monoclinic MgCdZn$_{2}$Te$_{2}$S$_{2}$ (P2) by DFT (PBEsol) => polycrystalline longitudinal sound velocity 4.077 km s⁻¹, aggregate shear-wave velocity V$_{S}$ 2.036 km s⁻¹, Debye temperature (elastic) 230.6 K
tetragonal MgTiPdIn (P4mm), using the MgTiCuIn cell parameters by DFT (PBEsol) => calculated band-gap energy 0.00 eV
MgRhPtAu (Pmmm) by DFT-LDA => DOS within ~0.2 eV of E$_{F}$ 1.006 states/eV per atom, average v$_{F}$ 3.577 10⁵ m/s
tetragonal ordered Mg$_{0.4}$Zn$_{0.6}$Te (I$\bar{4}$m2), [110] axis strained uniaxially by +0.75% by DFT (PBEsol) => atomic volume 30.1 Å3/atom
anatase TiO$_{2}$ (I4$_{1}$/amd), ε = +1.5% along [100], all other strain components zero by DFT (PBEsol) => total energy per atom referenced to zero strain 2.698 meV/atom, uniaxial stress (+ tensile, − compressive) 4.982 GPa
trigonal GeSiC (P3m1), at a pressure of 9 GPa by r2SCAN meta-GGA => min. optical phonon freq. at Γ (imag. as negative) 85.83 cm^-1
YRu2B2 (I4/mmm) by DFT (PBEsol) => volumetric mass density 7.269 g/cm3, mean nearest-neighbour distance 2.280 Å, lattice constant a 3.941 Å, c 9.195 Å, average nearest-neighbor distance at the 18-coordinate Y site 3.105 Å
monoclinic W$_{3}$SiGe$_{5}$ (C2), +3.6% shear deformation between [001] and [010] by r2SCAN meta-GGA => min. optical phonon freq. at Γ (imag. as negative) 114.9 cm^-1
orthorhombic Co$_{4}$AlIn$_{2}$Ge (Pmmm) by r2SCAN meta-GGA => DOS within ~0.4 eV of E$_{F}$ 0.504 states/eV per atom, degree of spin polarisation around E$_{F}$ -13.14 %, ω$_{max}$(Γ) of the simulation cell 292.1 cm^-1, maximum site-projected spin moment 0.924 μB, formation energy referenced to the Pmmm phases of Co$_{4}$Al$_{3}$Ge and Co$_{4}$In$_{3}$Ge 83.60 meV/atom
MgCd3Hg2S6 (P3m1) by DFT (PBEsol) => formation energy from the elements -0.62 eV atom⁻¹
tetragonal Mg$_{2}$CdZn$_{2}$S$_{5}$ (I$\bar{4}$m2), +1.5% (001) biaxial strain by r2SCAN meta-GGA => lattice strain perpendicular to the (001) planes -1.989 %
Ba2BiNbO6 (R-3), +1% biaxial strain in the (0001) plane by MS1 => total energy per atom referenced to zero strain 1.947 meV/atom, ⟨σ$_{∥}$⟩ (tension positive) 2.214 GPa
orthorhombic Ba$_{2}$Au$_{4}$AlGaGe$_{2}$ (C222) by HSE12s => DOS within ~0.4 eV of E$_{F}$ 0.395 states/eV per atom, formation energy referenced to the I$\bar{4}$m2 phases of BaAu$_{2}$GaGe and BaAu$_{2}$AlGe -1.114 meV/atom
tetragonal WRu$_{2}$Co (P4/mmm) by PET-OMat-S (machine-learned potential) (remark: without LO-TO splitting) => highest Γ-point phonon frequency 206 cm^-1
hexagonal Pt$_{3}$Al (P$\bar{6}$m2) by DFT-LDA => atomic volume 14.6 Å3/atom
tetragonal YRu$_{2}$Ga$_{2}$C (P4/mmm), using the YFe$_{2}$Ga$_{2}$C cell parameters by r2SCAN meta-GGA (remark: without LO-TO splitting) => highest Γ-point phonon frequency 732 cm^-1
trigonal ScTlGeI$_{6}$ (P312) by PET-MAD-S 1.6 (machine-learned potential) => G$_{H}$ 5.07 GPa, Hill Young's modulus E$_{H}$ 13.24 GPa, elastic stiffness c11 24.99 GPa, elastic stiffness c12 11.61 GPa, elastic stiffness c13 8.78 GPa, elastic stiffness c33 9.72 GPa
orthorhombic Mn$_{3}$HgS$_{3}$Te (Pmm2) by DFT (PBEsol) (remark: not the ground state) => min. optical phonon freq. at Γ (imag. as negative) 25.48 cm^-1
kesterite Cu2ZnGeS4 by DFT (PBEsol) (remark: without LO-TO splitting) => highest Γ-point phonon frequency 363 cm^-1
tetragonal PtCu$_{2}$In (I$\bar{4}$m2) by SevenNet-0 (machine-learned potential) => min. optical phonon freq. at Γ (imag. as negative) 90.09 cm^-1
tetragonal ZrO$_{2}$ by DFT (PBEsol) => bulk elastic modulus 191 GPa; vs experiment: ZrO2 (phase not stated): bulk modulus 212 GPa
cubic NbPtCu$_{4}$ (F$\bar{4}$3m), +1.6% (110) biaxial strain by r2SCAN meta-GGA => DOS within ~0.2 eV of E$_{F}$ 0.578 states/eV per atom, total energy per atom referenced to zero strain 6.866 meV/atom, ⟨σ$_{∥}$⟩ (tension positive) 5.213 GPa
cubic TiCu$_{2}$Ga (F$\bar{4}$3m) by DFT (PBEsol) => formation energy from the elements -0.22 eV atom⁻¹
tetragonal CdPbP$_{2}$ (I$\bar{4}$2d) by r2SCAN meta-GGA (remark: without LO-TO splitting) => highest Γ-point phonon frequency 309 cm^-1
trigonal ZrMoN$_{2}$ (P312) by HSE06 hybrid DFT => calculated band-gap energy 0.00 eV
AuAl (P-6m2) by r2SCAN meta-GGA => lattice constant a 3.913 Å, c 2.802 Å, volumetric mass density 10.01 g/cm3, mean nearest-neighbour distance 2.658 Å; vs experiment: AuAl (monoclinic B31, P21/m): density 10.7 g/cm³
tetragonal MgYScNi$_{2}$ (I$\bar{4}$m2) by DFT (PBEsol) => min. optical phonon freq. at Γ (imag. as negative) 93.02 cm^-1
monoclinic Cs$_{4}$Sn$_{4}$Br$_{5}$Cl$_{7}$ (Pm) by r2SCAN meta-GGA => ω$_{max}$(Γ) of the simulation cell 268.8 cm^-1
tetragonal LiAgZnSiSe$_{4}$ (I$\bar{4}$) by DFT (PBEsol) => min. optical phonon freq. at Γ (imag. as negative) 47.34 cm^-1
TeO3 (R-3c), at 6 GPa by DFT (PBEsol) (remark: without LO-TO splitting) => highest Γ-point phonon frequency 822 cm^-1
Rh2CdLi3 (Cmmm) by r2SCAN meta-GGA => formation energy from the elements -0.19 eV atom⁻¹
L12 Mn$_{3}$Ge, [001] axis strained uniaxially by +2.4% by HSE06 hybrid DFT => DOS within ~0.2 eV of E$_{F}$ 0.574 states/eV per atom, degree of spin polarisation around E$_{F}$ -53.96 %, maximum site-projected spin moment 4.341 μB; vs experiment: unstrained Mn3Ge (Pm-3m): ordered moment 0.87 μB (powder, for Mn, saturation magnetisation per Mn)